triclinic Sc<sub>2</sub>GeSe<sub>4</sub> [P1], P1 chemical order, 61% hetero-pairs by DFT-HSE06 => ρ 4.677 g/cm3, nearest-neighbor distance averaged over all atoms 2.651 Å, lattice parameter a 7.397 Å, lattice parameter b 7.584 Å, c lattice constant 7.822 Å
1T-NbTe<sub>2</sub> by rev-vdW-DF2 => volume 26 Å3/atom [lab value: NbTe2 (C2/m): volume 26.20 Å³/atom (diffraction)]
tetragonal CdAc<sub>2</sub>O<sub>4</sub> [I4/mmm], in the unit cell of MgAc<sub>2</sub>O<sub>4</sub> by DFT-HSE06 => computed band gap 0.0 eV
monoclinic Y<sub>4</sub>Co<sub>2</sub>Sn<sub>5</sub> [C2/m] by DFT-HSE06 => enthalpy of formation -0.6 eV atom⁻¹
hexagonal CrMoP<sub>2</sub> [P-6m2], P-6m2 chemical order, 19% hetero-pairs by DFT-r2SCAN => volume 13 Å3/atom
rhombohedral VHfTaS<sub>6</sub> [R3] by SevenNet-l3i5 (machine-learned potential) (remark: doubtful: it includes the strain energy of another functional's geometry) => enthalpy of formation -1.1 eV atom⁻¹
Y5NiS4 [I4/m] by DFT-r2SCAN (remark: without LO-TO splitting) => highest Γ-point phonon frequency 280 cm-1
tetragonal Rb<sub>2</sub>SnBrI<sub>3</sub> [I4mm] by DFT-r2SCAN => volume 49 Å3/atom
tetragonal Sc<sub>3</sub>Ni<sub>2</sub>Ag [P4/mmm], biaxially strained by -2.4% in the (100) plane by DFT-r2SCAN => volume 17 Å3/atom
Pd3Au3In2 [Pmmm] by AM05 (remark: doubtful: the k-mesh, or the interpolation on it, may be too coarse) => mean density of states in a window of roughly ±0.2 eV centred on E<sub>F</sub> 0.377 states/eV per atom
α-cristobalite GeO2 [P41212], +0.8% biaxial strain in the (100) plane by DFT-PBEsol => volume 15 Å3/atom [lab value: unstrained GeO2 (P42/mnm): volume 9.23 Å³/atom (diffraction)]
Cs2AuH5 [I4mm] by DFT-PBEsol => directionally averaged hole effective mass (harmonic mean) 1.230 m0